- anhydrite II (calcium sulfate), under uniaxial strain of -1.6% in the [100] direction: LDA energy difference ΔE with respect to the unstrained lattice 1.453 meV atom⁻¹, applied uniaxial stress (σ > 0 for tension) -2.537 GPa
- tetragonal HfZr<sub>2</sub>TiO<sub>8</sub> in P-42m, -0.5% (100) biaxial strain: PBEsol static relative permittivity 31
- monoclinic PbBiO<sub>2</sub>F in P2<sub>1</sub>/m: r2SCAN enthalpy of formation -1.7 eV per atom
- trigonal KSnGaF<sub>6</sub> in P312: PBEsol enthalpy of formation -2.5 eV per atom
- β-gallium oxide: HSEsol calculated smallest valence-to-conduction band gap at the same k-point 4.030 eV; vs observed: smallest direct gap 4.9 eV (β, ARPES)
- trigonal InSiS<sub>3</sub> in P-31m, +0.5% (0001) biaxial strain: vdW-DF3-opt2 lowest zone-center optical phonon frequency (negative if imaginary) 45.34 cm-1
- monoclinic ThNa2Br5Cl in Cm: r2SCAN+D3(BJ) average distance between Br and its 3 nearest neighbours 2.918 angstrom, average distance between Cl and its 3 nearest neighbours 2.780 angstrom
- rhombohedral MnHfF<sub>6</sub> in R-3, using the MnTiF<sub>6</sub> cell parameters: PET-OMat-S (machine-learned potential) (remark: without LO-TO splitting) highest optical phonon frequency at Γ 633 cm-1
- orthorhombic Y<sub>2</sub>Fe<sub>4</sub>Si<sub>3</sub>Ge in Amm2, biaxially strained by +2.4% in the (001) plane, cell otherwise fixed: WC calculated energy band gap 0.0 eV
- Mo3Pb in Pm-3n: HSE12s calculated energy band gap 0.0 eV
- rhombohedral PdSnSe<sub>2</sub> in R-3m: WC lowest zone-center optical phonon frequency (negative if imaginary) 91.19 cm-1
- cubic Zn<sub>2</sub>PbO<sub>4</sub> in Fd-3m: HSE06 electron effective mass m* 0.17 m_0
- orthorhombic CsRbAu<sub>2</sub>O<sub>4</sub> in Amm2, pressure: 1 GPa: r2SCAN (remark: without LO-TO splitting) highest optical phonon frequency at Γ 610 cm-1
- Sr8PtAu in C2/m: r2SCAN+SOC mean atomic volume 48 Å³ per atom
- γ′-TaCo<sub>3</sub>, +2.4% (111) biaxial strain: PET-MAD-S 1.6 (machine-learned potential) energy difference ΔE with respect to the unstrained lattice 21.32 meV atom⁻¹, half-trace of the in-plane stress tensor (compression negative) 11.65 GPa
- NiAs-type niobium monosulfide, +2% strain along the [1-100] axis, no transverse cell relaxation: PBEsol lowest zone-center optical phonon frequency (negative if imaginary) 146.0 cm-1
- tetragonal WPtRh in P4/nmm, using the WPtCu cell parameters: HSE06 (remark: without LO-TO splitting) highest optical phonon frequency at Γ 281 cm-1
- Ga2SeS in R3m: SCAN+rVV10 (remark: doubtful: it relaxed to a cell whose proportions differ from the given one's by over 8%) mean atomic volume 21 Å³ per atom
- YCu in P63/mmc, on the lattice of YPt: LDA near-Fermi-level density of states (DOS, window half-width ≈ 0.2 eV) 1.578 states/eV per atom, Fermi-surface average of v<sub>F</sub> 2.165 10⁵ m/s, max. atomic spin moment m<sub>s</sub> 0.000 μB
- Ni3Sn in I4/mmm: PBEsol mean atomic volume 12 Å³ per atom; vs observed: Ni3Sn (Fm-3m): volume 13.37 Å³/atom (diffraction)
- rhombohedral NaRhS<sub>2</sub> in R-3m: PBEsol enthalpy of formation -0.8 eV per atom
- tetragonal ordered Hf<sub>0.5</sub>Ti<sub>1.5</sub>P in I4mm: PET-OMAD-S (machine-learned potential) lowest zone-center optical phonon frequency (negative if imaginary) 125.7 cm-1
- BeCN2 in I-4m2: PBEsol VRH shear modulus G 35.72 GPa, VRH-averaged elastic modulus E 97.73 GPa, C11 210.1 GPa, C12 9.01 GPa, C13 85.45 GPa
- hexagonal ScCuSi in P6<sub>3</sub>/mmc, +1.6% (0001) biaxial strain: HSE06 mean atomic volume 16 Å³ per atom
- Li3NbS4 in P-43m: r2SCAN (remark: doubtful: two programs disagree under PBEsol) mean κ<sub>lat</sub> (T = 300 K) 2.343 W m-1 K-1, orientation-averaged phonon thermal conductivity at 300 K for isotopically pure material 2.348 W m-1 K-1
- tetragonal ordered ZrAl<sub>0.5</sub>In<sub>0.5</sub> in I4/mmm: PBEsol bulk modulus K 108 GPa
- ScZrTi2Sb2 in I4mm: WC near-Fermi-level density of states (DOS, window half-width ≈ 0.2 eV) 0.861 states/eV per atom
- tetragonal Li<sub>2</sub>CoSnS<sub>4</sub> in I-42m: PBEsol+DMFT calculated energy band gap 1.9 eV; vs observed: Li2CoSnS4 (monoclinic, Pc): band gap 2.42 eV
- orthorhombic Y<sub>2</sub>ScAlN<sub>4</sub> in Pmmm: PBEsol lowest zone-center optical phonon frequency (negative if imaginary) -292.3 cm-1
- chalcostibite copper antimony disulfide: TPSSh calculated energy band gap 1.5 eV; vs observed: band gap 1.5 eV (direct, p-type)
- Ti2TaAl3 in Cmmm: HSE06 bulk modulus K 136 GPa
- MgCdZn3S5 in R3m, +2% biaxial strain in the (0001) plane: PET-OMat-S (machine-learned potential) energy difference ΔE with respect to the unstrained lattice 6.160 meV atom⁻¹, half-trace of the in-plane stress tensor (compression negative) 2.200 GPa